Simulation summary

DFT (r2SCAN) predicts that FeO6Pb2Zr (Fm-3m) has a volume of 12.6 Å³ per atom.
M06-2X gives Cl2F12KRb (R-3) ((11-20) plane strained biaxially by +2%) a theoretical energy gap of 7.48 eV.
hybrid DFT (HSE06) predicts that CsPdRbSi2 (P3m1) has an electron band mass of 0.38 m_0.
DFT (PBEsol) gives zirconium monosulfide (ZrS) (F-43m) a DOS within ~0.2 eV of EF of 1.070 states/eV per atom, an average Fermi velocity of 3.392 10⁵ m/s and a ΔE relative to P4/nmm of 592.1 meV per atom.
DFT (r2SCAN) predicts that Ni4ScZn (F-43m) ((001) plane strained biaxially by +0.75%) has a DOS within ~0.2 eV of EF of 0.590 states/eV per atom, an energy difference ΔE with respect to the unstrained lattice of 1.086 meV per atom and an average in-plane stress (tensile positive) of 1.839 GPa.
hybrid DFT (HSE06) predicts that BaSrSeTe (R3m) has a volume of 36.9 Å³ per atom.
DFT (r2SCAN) predicts that GePt2 (P6_3/mmc) has a volume of 15.7 Å³ per atom.
SevenNet-l3i5 (machine-learned potential) predicts that La2NbO8Ta (C2) ((100) plane strained biaxially by -2.25%) has a volume of 13.8 Å³ per atom.
DFT (LDA) predicts that beta-oxygen (O) (P = 1 GPa) (remark: doubtful: the pseudopotential, basis or grid may have caused an error) has a theoretical energy gap of 0.28 eV.
hybrid DFT (HSE06) predicts that CdSe5Sn4 (I4/m) (ε_biax = +1.5% in the (001) plane, all other strains zero) has a theoretical energy gap of 0.28 eV.
r2SCAN+rVV10 predicts that O2PbS2SrZn2 (P3m1) has a median optical transition energy E_med of 6.236 eV.
hybrid DFT (HSE06) gives NpSe (Fm-3m) a magnetic moment of 2.11 μB per atom.
EAM (force field) predicts that Ag5Pt (C2/m) has a VRH shear modulus G of 37.54 GPa, an isotropic Young's modulus in the Voigt–Reuss–Hill (VRH) scheme of 101.6 GPa, a Poisson's ratio νH in the Hill approximation of 0.353, a longitudinal sound speed in the polycrystalline material of 3.640 km/s, an isotropic aggregate VS of 1.735 km/s and a θD^el of 229.2 K.
PBE0-1/3 predicts that Ag5LaTe4 (C2/m) has a theoretical energy gap of 1.91 eV.
hybrid DFT (HSE06) predicts that Y2NiO4 (I4/mmm) (on the lattice of La2NiO4) has a theoretical energy gap of 2.92 eV.
EAM (force field) gives Ni3Pd (I4/mmm) a VRH shear modulus G of 61.13 GPa, an isotropic Young's modulus in the Voigt–Reuss–Hill (VRH) scheme of 162.3 GPa, a c11 of 201.5 GPa, a c12 of 136.1 GPa, a c13 of 133.7 GPa and a c33 of 204.4 GPa.
r2SCAN+SOC predicts that Ga3LaMg4 (P4/mmm) has a formation energy from the elements of -0.39 eV/atom.
DFT (r2SCAN) predicts that CSi8Sn5 (R3m) has a formation energy from the elements of 0.41 eV/atom.
SevenNet-l3i5 (machine-learned potential) gives chalcopyrite copper aluminum diselenide (uniaxial strain ∥ [001]: -1%) an energy difference ΔE with respect to the unstrained lattice of 0.309 meV per atom and a σ_uniaxial (tensile > 0) of -0.443 GPa.
DFT (r2SCAN) predicts that AlBiO6Zn2 (R3) (remark: doubtful) has a harmonic average of the effective mass of holes over crystal directions of 2.339 m_0.
GW (G0W0@PBEsol) gives fcc cobalt a theoretical energy gap of 0.00 eV. In experiments on it, the band gap is 0 eV (A1, metallic, no gap).
PBEsol+DMFT predicts that Al2BaO6Ti (P4/mmm) has a largest lasting magnetic moment of any d shell in the paramagnetic regime of 0.000 μB and a max. instantaneous d moment of 1.183 μB.
PET-MAD-S 1.6+D3(BJ) (machine-learned potential) gives sulfur dioxide (SO2) (Aea2) a volume of 17.6 Å³ per atom. Experiment gives SO2 (Aea2) a volume of 18.45 Å³/atom (143 K, diffraction).
DFT (r2SCAN) gives CuSnBi (R-3m) (at 3 GPa) a volumetric strain of -4.522 %.